Simulation summary

Measurements on Nb2O5 (phase not stated) find a band gap of 3.4 eV (approximate). evGW0@r2SCAN gives B-Nb2O5 a computed band gap of 4.2 eV. r2SCAN predicts that Ti3NbC2N2 (space group R-3m) (same cell size and shape as Zr3NbC2N2) has a mean nearest-neighbor separation of 2.262 Å and an average Ti-site bond length (6 nearest neighbors) of 2.285 Å. r2SCAN predicts that Pd4CuIn5 (space group P3m1) (-2% biaxial strain in the (0001) plane) has a computed band gap of 0.0 eV. PBEsol gives Sc2Rh4GaAl (space group P4/mmm) a DOS near EF (about ±0.2 eV) of 0.130 states/eV per atom, a Hill-averaged shear modulus GH of 92.34 GPa, an aggregate Young's modulus Y (VRH) of 237.2 GPa, an elastic constant C11 of 306.3 GPa, an elastic constant C12 of 121.5 GPa and an elastic constant C13 of 121.8 GPa. PET-OMat-S (machine-learned potential) predicts that VRuCoAl (space group P4mm) has a lowest zone-center optical phonon frequency (negative if imaginary) of 171.1 1/cm. LDA predicts that CeTeF (space group P4/nmm) (remark: doubtful: it includes the strain energy of another functional's geometry) has an enthalpy of formation of -2.6 eV per atom. r2SCAN gives In3Ga5Sb5As3 (space group Pmm2) (under biaxial strain of +1% in the (100) plane) an a of 4.298 Å, a unit-cell edge length b of 4.379 Å, a c-axis lattice parameter of 24.80 Å, a density ρ of 5.431 g/cc, a mean nearest-neighbor separation of 2.633 Å and a shortest bond length from Ga to its first coordination sphere of 2.540 Å. r2SCAN predicts that Cr2C (space group Fddd) (-4.5% biaxial strain in the (001) plane) has a DOS near EF (about ±0.4 eV) of 0.701 states/eV per atom and an average in-plane stress (tensile positive) of -35.69 GPa. optPBE-vdW predicts that PbSn2Se3 (space group Immm) (under biaxial strain of +0.75% in the (001) plane) has a cell volume per atom of 29 Å^3/atom. HSE06 gives InTaO4 (space group C2) a density ρ of 8.223 g/cc, a mean nearest-neighbor separation of 1.958 Å, an a of 9.644 Å, a unit-cell edge length b of 11.57 Å, a c-axis lattice parameter of 7.083 Å and an angle β between the conventional lattice vectors a and c of 132.6 deg. PET-OMAD-S (machine-learned potential) predicts that Ga6AlAsSb6 (space group Imm2) has a Debye temperature from elastic constants of 249.8 K. HSE06 predicts that CaAgZnSi2 (space group F222) (atomic ordering with F222 symmetry) (remark: doubtful: it includes the strain energy of another functional's geometry) has an enthalpy of formation of -0.3 eV per atom. As measured, unstrained ZrSiO4 (I41/amd) has a band gap of 7.1 eV (estimate from synchrotron-excited luminescence spectra). CAM-B3LYP predicts that reidite (ZrSiO4) (space group I41/a) (+1.5% biaxial strain in the (110) plane, other dimensions held) has a computed band gap of 9.2 eV. PBEsol gives Mn2Pt3Au3 (space group Pmmm) a cell volume per atom of 15 Å^3/atom. PBEsol gives CdInAsTe (space group R3m) (remark: without LO-TO splitting) a highest Γ-point phonon frequency of 202 1/cm. r2SCAN+D3(BJ) gives HfPt2Se4Te2 (space group Cm) (+2% biaxial strain in the (001) plane) a distance from tellurium to the furthest atom in its first coordination sphere of 2.925 Å and a strain perpendicular to the (001) plane of -2.581 %. PBEsol predicts that Ti2N2O (space group P-3m1) has a cell volume per atom of 10 Å^3/atom. PBEsol+U gives LaAu2Si2 (space group P4/nmm) (same cell size and shape as UAu2Si2) a computed band gap of 0.0 eV. r2SCAN predicts that Ruddlesden–Popper Li2SrNb2O7 (space group I4/mmm) (under biaxial strain of -0.5% in the (001) plane) has a computed direct band gap of 2.481 eV. PBEsol predicts that Hf2BiN (space group R3m) has an enthalpy of formation of -1.0 eV per atom. DD-RSH-CAM gives NaBaCdSb (space group F-43m) a computed band gap of 0.7 eV. PBEsol predicts that WTeO6 (space group P4/mmm) has a cell volume per atom of 14 Å^3/atom. HSEsol predicts that SnSb2Te4 (space group R-3m) (at p = 3 GPa) has a computed direct band gap of 0.167 eV. N12 predicts that In6N4PAs (space group P3m1) has a cell volume per atom of 19 Å^3/atom. r2SCAN gives MgBe4SSe4 (space group R3m) an electron effective mass m* of 0.38 m_0. r2SCAN+SOC predicts that Ag4Sn (space group C2/m) has a cell volume per atom of 18 Å^3/atom. r2SCAN-L predicts that Zr3W (space group Immm) has a DOS near EF (about ±0.2 eV) of 1.042 states/eV per atom and a mean Fermi velocity ⟨vF⟩ of 3.677 10⁵ m/s. Experimentally, HgGa2S4 (I-4) has a volume of 22.21 Å³/atom (diffraction). PBEsol predicts that defect chalcopyrite HgGa2S4 (space group I-4) has a cell volume per atom of 22 Å^3/atom. PET-MAD-S 1.6 (machine-learned potential) gives Na8Ba2Bi3Sb (space group Pm) a lowest zone-center optical phonon frequency (negative if imaginary) of 31.43 1/cm. N12 predicts that CoPtGe8 (space group C222) (remark: doubtful: it includes the strain energy of another functional's geometry) has an enthalpy of formation of -0.2 eV per atom. SevenNet-l3i5 (machine-learned potential) predicts that Mn3Pb3Se5Te (space group P3m1) has an elastic constant C44 of 26.41 GPa, a Poisson's ratio (Voigt–Reuss–Hill average) of 0.325, a speed of sound (longitudinal, polycrystalline) of 3.334 km/s, an aggregate shear-wave velocity VS of 1.698 km/s and a Debye temperature from elastic constants of 191.5 K. r2SCAN+SOC predicts that Sc3Pd2GaSn3 (space group P-6) has a DOS near EF (about ±0.2 eV) of 0.487 states/eV per atom.